Simulation summary

PET-OMat-S (machine-learned potential) gives Mn2SbPb in P-6m2 a stiffness matrix element C44 of 49.88 GPa, a ν_VRH of 0.267, a longitudinal sound velocity v_l (polycrystalline) of 3.341 km/s, an isotropic aggregate V_S of 1.885 km/s and an elastic Debye temperature θ_D of 224.1 K.
rev-vdW-DF2 predicts that Mn2Sb2Te5 in P-3m1 has a net magnetization of 1.08 μB per atom.
DFT (PBE) gives a sheet of C (+2% uniaxial strain in its plane, at right angles to a shortest lattice vector, other dimensions held) a strain energy E_s of 11.08 meV/atom and a uniaxial stress as force per unit width (positive for tension) of 6.704 N/m.
DFT (PBEsol) predicts that CuBS2 in I-42d (+2.4% biaxial strain in the (001) plane, other dimensions held) (remark: without LO-TO splitting) has a maximum zone-center phonon frequency (no LO-TO splitting) of 624 cm^-1.
DFT-LDA predicts that Ni3Ag3Sn2 in Pmm2 (under uniaxial strain of +1.6% in the [001] direction, other dimensions fixed) has an electronic density of states near the Fermi level (within about 0.2 eV) of 0.628 states/eV per atom.
DFT (PBE) predicts that cubic InN (-1.5% axial strain in the [110] direction) (remark: without LO-TO splitting) has a maximum zone-center phonon frequency (no LO-TO splitting) of 445 cm^-1. As measured, InN (F-43m) has a highest zone-centre phonon of 457 cm⁻¹ (film, Raman scattering).
DFT (PBE) gives KF in Fm-3m an average volume per atom of 19.8 Å^3/atom. Experiment gives it a volume of 19.11 Å³/atom (diffraction).
MEAM (force field) gives Co5Cu in P-3m1 a polycrystalline shear modulus in the Voigt-Reuss-Hill approximation of 78.58 GPa, a Hill Young's modulus E_H of 207.7 GPa, a stiffness matrix element C11 of 316.4 GPa, a stiffness matrix element C12 of 142.6 GPa, a stiffness matrix element C13 of 130.1 GPa and a stiffness matrix element C33 of 309.7 GPa.
r2SCAN meta-GGA predicts that CoCu in P6_3/mmc has an a-axis length of 2.475 Å, a unit cell dimension c of 8.490 Å, a ρ of 9.034 g/cm3 and an average nearest-neighbor distance of 2.475 Å.
r2SCAN meta-GGA gives ordered Si0.625Ge0.375 in P-43m (-2.25% axial strain in the [110] direction) an average volume per atom of 20.8 Å^3/atom.
DFT (PBEsol) gives ordered Ta0.5Nb0.5P in P-3m1 a ρ of 8.909 g/cm3, an average nearest-neighbor distance of 2.511 Å, an a-axis length of 3.345 Å, a unit cell dimension c of 12.91 Å and a mean distance between the phosphorus site and the 6 closest atoms of 2.517 Å.
PBE+D3 predicts that 1T-SnSe2 (+1.5% axial strain in the [11-20] direction) (remark: without LO-TO splitting) has a maximum zone-center phonon frequency (no LO-TO splitting) of 235 cm^-1.
HSEsol gives ScNbO4 in P-4m2 a calculated minimum direct band gap of 3.439 eV. Measurements on ScNbO4 (monoclinic wolframite-type, P2/c) find a band gap of 4.8 eV (powder, UV-vis diffuse reflectance).
DFT (PBE) gives 4H-ZnS a structural energy difference relative to the R3m form of 0.30 meV/atom.
DFT (PBEsol) predicts that a sheet of HfPtSSe3 (+2% biaxial strain in its plane) (remark: doubtful) has a conduction band minimum below the vacuum level of 4.86 eV.
r2SCAN meta-GGA predicts that Cu5FBr4 in I4/mmm (at 6 GPa) has an average volume per atom of 17.2 Å^3/atom.
DFT (PBE) gives SrSnO3 in Cmcm (remark: doubtful: it includes the strain energy of another functional's geometry) a structural energy difference relative to the Pm-3m form of 12.24 meV/atom.
DFT-LDA gives TaH2 in Fm-3m an average volume per atom of 7.4 Å^3/atom.
DFT (PBE) gives ordered Cs0.5Na0.5Cd4Bi3 in Pmmm (under biaxial strain of +0.75% in the (001) plane) (remark: doubtful) a strain energy E_s of 0.174 meV/atom.
PBE0@PBE predicts that Tl3AsSe3 in R3m (+1.5% shear strain between [1-100] and [11-20]) has a calculated electronic band gap of 1.59 eV. Experimentally, unstrained Tl3AsSe3 (R3m) has a band gap of 1.3 eV.
r2SCAN meta-GGA gives ordered PbHf0.5Zr0.5O3 in P4/mmm (remark: doubtful) a m_h* (harmonic average over directions) of 0.754 mₑ.
MACE-MPA-0 (machine-learned potential) gives Fe3Co2Ni in P-3m1 (remark: without LO-TO splitting) a maximum zone-center phonon frequency (no LO-TO splitting) of 233 cm^-1.
r2SCAN+rVV10 predicts that Fe2Co3Ag3 in P4mm (+1.5% uniaxial strain along [001]) has a calculated electronic band gap of 0.00 eV.
DFT (PBE) predicts that LiTiO2 in R3m has an average volume per atom of 9.5 Å^3/atom.
DFT (PBEsol) gives Li4NbO4 in I4/m an a-axis length of 7.633 Å, a unit cell dimension c of 3.259 Å, a ρ of 3.230 g/cm3 and an average nearest-neighbor distance of 1.924 Å.
mBJ predicts that Li7VAs4 in C2/c (shear strain of +1.2% between the [100] and [010] directions) has a calculated electronic band gap of 1.22 eV.
DFT-LDA gives ScBiFe2O6 in R3 (under biaxial strain of -1.5% in the (0001) plane) an a-axis length of 5.154 Å, a unit cell dimension c of 13.65 Å, a ρ of 7.324 g/cm3, an average nearest-neighbor distance of 1.957 Å, a distance from bismuth to the closest atom in its first coordination shell of 2.296 Å and a first-shell Bi bond distance (max.) of 2.400 Å.
PW91 predicts that ordered NiGe0.25Si0.75 in Pm has an average volume per atom of 12.7 Å^3/atom.
SevenNet-l3i5 (machine-learned potential) gives HgAlInTe2Se2 in C2 a formation enthalpy of -0.46 eV per atom.
MACE-MPA-0 (machine-learned potential) gives CuNb2MoCo8 in P-4m2 a bulk elastic modulus of 205 GPa.
HSE06@PBE predicts that Ba3HfZr2O9 in Cmmm (under biaxial strain of +3% in the (001) plane) has a calculated minimum direct band gap of 5.133 eV.
DFT (PBEsol) gives α-cristobalite SiO2 (under uniaxial strain of +2% in the [110] direction, other dimensions fixed) a m_h* (harmonic average over directions) of 1.691 mₑ, a strain energy E_s of 0.665 meV/atom and a uniaxial normal stress (compression negative) of 1.100 GPa.